DFT results

compound	symmetry	case	functional	remark	V/N [Å³ per atom]	measured
Ge₃Sn₃N₈	P6̄, hexagonal	P = 10 GPa	PET-OMat-S (machine-learned potential)	-	13.3	-
scandium indium nitride (Sc₅InN₆)	P2/m, monoclinic	+1% uniaxial strain parallel to [010]	MACE-MPA-0 (machine-learned potential)	-	11.8	-
W-Mo-Ru compound WMoRu₆	P6̄m2, hexagonal	-1.5% uniaxial strain parallel to [11̄00]	DFT (PBE)	-	14.2	-
HfZr4O10	I4/m	+0.5% biaxial strain in the (100) plane	DFT (r2SCAN)	-	11.0	-
tantalum titanium carbide (Ta₅TiC₆)	C2/m, monoclinic	biaxial ε_∥ = -1.2%, (001) plane	DFT (PBEsol)	-	10.6	-
zirconium titanium selenide (ZrTiSe₄)	P4̄m2, tetragonal	-	DFT (PBEsol)	-	21.9	ZrTiSe4 (P2/m): volume = 23.13 Å³/atom (diffraction)
Sr2ZrSnO6	I4/m	-0.8% biaxial strain in the (100) plane	DFT (PBEsol)	-	13.4	-
tantalum phosphide (Ta₅P₆)	P6₃/mcm, hexagonal	-	MACE-MPA-0 (machine-learned potential)	-	16.2	-
10H-zinc monosulfide	-	-2.4% uniaxial strain parallel to [0001]	DFT (PBE)	-	19.9	unstrained ZnS (10-layer polytype, P63mc): volume = 19.76 Å³/atom (diffraction)
titanium orthosilicate (TiSiO₄)	Cmmm, orthorhombic	-1% uniaxial strain parallel to [001]	rigid-ion Morse (force field)	-	9.3	-
aluminium antimonide (AlSb)	F4̄3m, cubic	-	DFT (LDA)	-	28.5	volume = 28.86 Å³/atom (diffraction)
zirconium titanium niobium nitride (ZrTiNbN₃)	Imm2, orthorhombic	-	RPBE	-	11.1	-
In-Ag-Sn compound In₂Ag₃Sn₂	C2/m, monoclinic	-	PET-MAD-S 1.6 (machine-learned potential)	doubtful	22.1	-
Sn₂SSe₃	P3̄m1, trigonal	biaxial ε_∥ = +0.5%, (0001) plane	PBE+D3	-	26.1	-
In₃Al₂As₂Sb₃	Imm2, orthorhombic	-2% uniaxial strain parallel to [001]	DFT (PBE)	-	30.9	-
2H delafossite copper indium oxide	-	-	PET-OMAD-S (machine-learned potential)	-	13.7	CuInO2 (R-3m): volume = 13.60 Å³/atom (diffraction)
lead zirconium ruthenium oxide (Pb₂ZrRuO₆)	P4/mmm, tetragonal	-	SevenNet-0 (machine-learned potential)	-	13.9	-
In₂CTe	R3̄m, rhombohedral	P = 1.5 GPa	PET-OMAD-S (machine-learned potential)	-	19.6	-
barium calcium chloride (Ba₃CaCl₈)	Pm3̄m, cubic	-	PET-MAD-S 1.6+D3(BJ) (machine-learned potential)	-	30.4	-
Nb-Co-Cu compound Nb₂CoCu	Pm, monoclinic	-	PET-OMat-S (machine-learned potential)	-	14.7	-
PbAlGeH	P3m1, trigonal	+3% uniaxial strain parallel to [0001]	DFT (LDA)	-	18.0	-
SnCd3Se2Te2	P4mm	+1.6% uniaxial strain along [110]	rev-vdW-DF2	-	26.8	-
stannite Ag₂CdSnS₄	-	-	DFT (PBEsol)	-	23.8	-
W3ReS4Se4	P-6m2	-	PBE+D3(BJ)	-	18.6	-
Sc-Hf-Nb compound ScHf₂Nb	Pmm2, orthorhombic	biaxial ε_∥ = -0.75%, (001) plane	DFT (PBE)	-	21.4	-
gallium aluminum arsenide (GaAl₂As₃)	Imm2, orthorhombic	P = 3 GPa	DFT (PBEsol)	-	22.0	-
GdFe4Zn4Al4	I4/mmm	-	PBE+U	-	14.8	-
strontium titanium ruthenium oxide (Sr₂TiRuO₆)	I4/m, tetragonal	biaxial ε_∥ = -3%, (110) plane	SevenNet-0 (machine-learned potential)	-	12.0	-
In₃O₄Br	P4/mmm, tetragonal	P = 8 GPa	SevenNet-l3i5 (machine-learned potential)	-	14.7	-
titanium nickel silicide (TiNiSi₂)	P4/mmm, tetragonal	biaxial ε_∥ = +1.5%, (001) plane	DFT (r2SCAN)	-	12.8	-
CdZn₄STe₄	Imm2, orthorhombic	-	DFT (PBEsol)	-	28.0	-
Ga4Te2SeS	P3m1	+1.2% biaxial strain in the (0001) plane	PBEsol+D3(BJ)	-	25.3	-